Simulation summary

With PBEsol+D3(BJ), we obtain for BiCaBa in P4/nmm an electronic density of states near the Fermi level (within about 0.2 eV) of 1.642 states/eV per atom, a second-order elastic constant C11 of 44.33 GPa, a second-order elastic constant C12 of 24.70 GPa, a second-order elastic constant C13 of 20.68 GPa, a second-order elastic constant C33 of 61.50 GPa and a second-order elastic constant C44 of -9.96 GPa. With GGA-PBEsol, we obtain for Ni5PdCo3Fe3 in Pmm2 (pressurized to 4 GPa) an electronic density of states near the Fermi level (within about 0.4 eV) of 0.841 states/eV per atom, a spin polarization ratio near the Fermi energy of -47.56 % and a maximum local spin moment of 2.782 μB. With HSE, we obtain for WNi2 in C2/m a volume per atom of 12.1 A^3/atom. With LDA, we obtain for 8H-silicon carbide in P63mc (under biaxial strain of -0.8% in the (11-20) plane) a calculated band-gap energy of 1.63 eV. Experiment gives unstrained SiC (8H, P63mc) a band gap of 2.86 eV (indirect, exciton gap). With MACE-MPA-0 (machine-learned potential), we obtain for Hg3Mn3S4Te2 in P3m1 an E_f of -0.27 eV per atom. With SCAN+rVV10, we obtain for RhNiV2 in Cmcm an electronic density of states near the Fermi level (within about 0.2 eV) of 0.940 states/eV per atom. With HSE, we obtain for GeN in Pnnm a mean distance to the closest neighbouring atom of 1.837 angstrom, a b of 7.696 angstrom, a c-axis length of 3.056 angstrom and an average Ge-site bond length (4 nearest neighbors) of 2.000 angstrom. With HSE, we obtain for AlSnIr2Fe2Ti2 in P-4m2 (uniaxially strained by -3% along [110]) a volume per atom of 13.9 A^3/atom. With HSE03+SOC, we obtain for NiO2F in C2221 a calculated band-gap energy of 0.00 eV. With r²SCAN, we obtain for Ca4BaTe3Se2 in Cm a volume per atom of 32.0 A^3/atom. With MACE-MPA-0 (machine-learned potential), we obtain for ZrSc5Ru8In2 in P2/m a lowest Γ-point phonon frequency excluding acoustic modes (imaginary reported as negative) of 88.96 cm^-1. Calculations on BaCuSi in P63/mmc with HSE (remark: doubtful: it includes the strain energy of another functional's geometry) yield an E_f of -0.24 eV per atom. Calculations on Np2Te5 in P42/nmc (uniaxially strained by +1.5% along [110]) with optB86b-vdW (remark: doubtful: the k-mesh, or the interpolation on it, may be too coarse) yield a magnetic moment per atom of 0.91 Bohr magnetons per atom. Calculations on Ta2Sn3Te10 in P-3m1 (+1% biaxial strain in the (0001) plane) with r2SCAN+D3(BJ) yield a unit-cell parameter a of 4.000 angstrom, a c-axis length of 33.41 angstrom, a crystal density of 7.152 g cm⁻³, a mean distance to the closest neighbouring atom of 2.892 angstrom, a minimum distance from Te to its nearest neighbors of 2.849 angstrom and a largest Te–ligand distance in the first coordination shell of 2.923 angstrom. With rev-vdW-DF2, we obtain for InAlS2Se in Cmc21 (-1.5% biaxial strain in the (010) plane) a strain energy per atom of 4.041 meV/atom and a mean in-plane stress σ_∥ (positive = tensile) of -1.812 GPa. With LAK, we obtain for ScNaS2 in P63/mmc (remark: doubtful: it includes the strain energy of another functional's geometry) an E_f of -2.02 eV per atom. With SOGGA11, we obtain for GaBr2 in C2/m (at 6 GPa) a photon energy at which the absorption coefficient reaches 10 μm⁻¹ of 3.378 eV, a spectral reflectance at 589 nm of 17.17 %, a real part of the complex refractive index at 589 nm of 2.415, an extinction coefficient κ (λ = 589 nm) of 0.000, a real part of the complex refractive index at 193 nm of 2.137 and an extinction coefficient κ (λ = 193 nm) of 1.236. With r²SCAN, we obtain for Ga5AsSb4 in I-4 (under biaxial strain of -0.75% in the (110) plane) a calculated band-gap energy of 0.49 eV. Experimentally, unstrained GaAs0.2Sb0.8 (alloy, F-43m) has a band gap of 0.68 eV (polycrystal, 300 K, optical). With GGA-PBEsol, we obtain for CuC4N6 in P42/mnm a crystal density of 1.835 g cm⁻³, a mean distance to the closest neighbouring atom of 1.264 angstrom and a c-axis length of 7.261 angstrom. With vdW-DF2, we obtain for LuSiO in R-3m a conduction-band effective mass of 0.72 m_0. With HSE, we obtain for Cs3RhH6 in Fm-3m a crystal density of 4.433 g cm⁻³, a mean distance to the closest neighbouring atom of 2.115 angstrom, a unit-cell parameter a of 9.128 angstrom and a mean first-shell distance ⟨R⟩ for the H site of 1.670 angstrom. Calculations on SnGeSe2 in C2/m (uniaxially strained by -1% along [0001]) with GGA-PBEsol yield a volume per atom of 23.7 A^3/atom. Calculations on Pd3CoGeSi3 in Pm with GGA-PBEsol yield a volume per atom of 14.0 A^3/atom. Calculations on Al2Co4MoTa in P4/mmm with MACE-MPA-0 (machine-learned potential) yield a volume per atom of 12.8 A^3/atom. Calculations on Zn2BaSi in R3m with BEEF-vdW yield an E_f of -0.19 eV per atom. Calculations on Ga2Co4MnV in R3m (R3m configuration, 75% heteroatomic pairs) with PET-OMat-S (machine-learned potential) yield a S-wave velocity of the polycrystalline material of 3.152 km/s and a Debye characteristic temperature from elastic data of 458.9 K. With PET-OMat-S (machine-learned potential), we obtain for TaRb3SeTe3 in R3m (remark: without LO-TO splitting) a highest Γ-point phonon frequency of 273 cm^-1. Calculations on C2N2O6S2 in C2/c with HISS yield a calculated E_g^dir of 6.098 eV. With SG4, we obtain for PbTiMg2 in P4/mmm a bulk modulus B of 66 GPa. Calculations on Ga3Al2N3As2 in C2 with GGA-PBEsol (remark: doubtful) yield an orientationally averaged effective hole mass (harmonic average) of 1.278 m_0. With PET-MAD-S 1.6 (machine-learned potential), we obtain for K9NTe3 in Pm-3m a volume per atom of 36.7 A^3/atom. With r2SCAN+rVV10, we obtain for C6H14F2N2O10Sn2 in P-1 (at 2 GPa) a unit-cell parameter a of 5.894 angstrom, a b of 7.260 angstrom, a c-axis length of 7.841 angstrom, a crystal density of 2.898 g cm⁻³, a mean distance to the closest neighbouring atom of 1.198 angstrom and a minimum distance from O to its nearest neighbors of 0.966 angstrom. Measurements on C6H14F2N2O10Sn2 (P-1) find a = 6.045, b = 7.704, c = 8.025 Å (crystal structure determination, on the paper's own axes).